First-principles data

Q: What does HSE06@PBE give for a 2D sheet of BiSbTe3?
A: The calculated band gap is 1.14 eV.

Q: What does PBE give for monoclinic In2GaPAs2 (Cm, no. 8) (remark: doubtful: the gap is so narrow that the bands may be inverted)?
A: The hole mass (harmonic mean over directions) is 0.048 m_e.

Task: estimate the r²SCAN result for cubic Li8S3O (Pm-3m, no. 221) ((001) biaxial strain, ε∥ = +2.25%, ε⊥ = 0).
Answer: calculated smallest direct gap 3.482 eV

As measured, unstrained GaSe (P63/mmc) has a band gap of 2.0 eV.
Task: estimate the HSEsol result for 2H β-GaSe (under biaxial strain of +0.8% in the (0001) plane).
Answer: calculated band gap 1.43 eV